Simulation summary

formula, symmetry, case, measured, method, volume per atom [Å3/atom]
BaHfAg4, Pmma, -, -, r2SCAN meta-GGA, 25
monoclinic AuO₆V₃, Pm, -, -, r2SCAN+U, 12
triclinic O₈P₂Zn₃, P1̄, -, O8P2Zn3 (C2/c): volume 12.80 Å³/atom (diffraction), r2SCAN meta-GGA, 11
BaAu3GaS4, C2/c, -, -, r2SCAN meta-GGA, 27
monoclinic As₂O₇Ti₂, C2/c, non-spin-polarized, -, r2SCAN+U+rVV10, 12
trigonal BiSnTe₃, P3̄1m, -, -, r2SCAN+rVV10, 36
trigonal BRu₄, P3̄m1, -, -, r2SCAN meta-GGA, 12
Pb2TiO5, Pc, -, -, r2SCAN+rVV10, 13
orthorhombic CaGe₂Mg, Pnma, -, -, r2SCAN meta-GGA, 22
monoclinic N₃₀Sc₉Ti₁₆, C2/m, -, -, r2SCAN meta-GGA, 11
ScCrSi, P4/nmm, -, -, r2SCAN meta-GGA, 17
rhombohedral GeSb₂Zn, R3m, -, -, r2SCAN+rVV10, 28
tetragonal AuCoMn₄, P4₂/mmc, -, -, r2SCAN meta-GGA, 14
orthorhombic LiO₃, Imm2, -, volume 9.78 Å³/atom (diffraction), r2SCAN+rVV10, 9
tetragonal AlF₃Mn₂O₂, P4̄m2, -, -, r2SCAN+U, 11
hexagonal AgC₃Zn₅, P6mm, -, -, r2SCAN meta-GGA, 15